HSE06 gives a (001)-oriented surface of cubic Zr2C (film thickness 7.0 Å) a theoretical band gap of 0.00 eV.

PBEsol gives the (100) surface of Mg2ZrRh in I4/mmm (4.3 Å film) a theoretical band gap of 0.00 eV.

HSE06 gives a free-standing 2D crystal of CoCl3 in R-3 (1 monolayer) a theoretical band gap of 3.49 eV.

LDA gives a free-standing 2D crystal of CoFePI in Pmm2 (3-layer-thick film) a theoretical band gap of 0.00 eV.

HSE06 gives AuAgLa2 in Pmn21 a theoretical band gap of 0.00 eV.

DD-r2SCANH+SOC predicts that Fr3HBrF in C2/m has a theoretical band gap of 4.90 eV.

HISS gives the (010) surface of MgHgS2 in Cm (7.6 Å film) a theoretical band gap of 3.03 eV.

HSE06 gives Cu2ZnSiS2Te2 in Fmm2 a theoretical band gap of 0.99 eV.

r2SCAN+rVV10 gives a (010)-oriented surface of ordered InGa0.5Al0.5Se3 in C2/c (film thickness 8.2 Å) a theoretical band gap of 0.92 eV.

PBEsol gives NiCuPd8Fe in Cm a theoretical band gap of 0.00 eV.

HSE06 predicts that a (100)-oriented surface of CaHOF in Pmn21 (film thickness 8.8 Å) has a theoretical band gap of 5.51 eV.

mTASK predicts that a (11-20)-oriented surface of AlZnPS in R3m (film thickness 9.6 Å) has a theoretical band gap of 2.97 eV.

HSE12s predicts that a (010)-oriented surface of Sc6Te3SeS2 in C2/m (film thickness 17.4 Å) has a theoretical band gap of 0.00 eV.

HSE06 predicts that a (100)-oriented surface of GaFe5 in C2/m (film thickness 6.9 Å) has a theoretical band gap of 0.00 eV.

optPBE-vdW gives Zn3Ni2Hf2 in C2/m a theoretical band gap of 0.00 eV.

HSE06 predicts that a (010)-oriented surface of HgCuSI in Pna21 (film thickness 8.3 Å) has a theoretical band gap of 2.14 eV.

rev-vdW-DF2 gives a free-standing 2D crystal of CdCl2-type CoCl2 (3-layer-thick film) (remark: doubtful: the gap is so narrow that the bands may be crossed or inverted) a theoretical band gap of 0.10 eV. Measurements on CoCl2 (R-3m) find a band gap of 3.9 eV (film, 1 layer, scanning tunnelling spectroscopy at low temperature).

r2SCAN+SOC predicts that PdHf2Ge2 in P4/mbm has a theoretical band gap of 0.00 eV.

EV93 predicts that a (010)-oriented surface of CdPb5S6 in C2/m (film thickness 12.3 Å) has a theoretical band gap of 1.64 eV.

AM05 predicts that a (11-20)-oriented surface of MgCa5 in P-6m2 (film thickness 7.6 Å) has a theoretical band gap of 0.00 eV.

HSE06 predicts that a (110)-oriented surface of Al2IrRu3Ta2 in P4mm (film thickness 8.7 Å) has a theoretical band gap of 0.00 eV.

DSH gives ordered Sc0.2In0.4Ga0.4N in Cm a theoretical band gap of 2.45 eV.

PBEsol predicts that a (110)-oriented surface of Ni5Co in P4/mmm (film thickness 5.2 Å) has a theoretical band gap of 0.00 eV.

rev-vdW-DF2 predicts that the (11-20) surface of AgAuCuSn in P3m1 (4.2 Å film) has a theoretical band gap of 0.00 eV.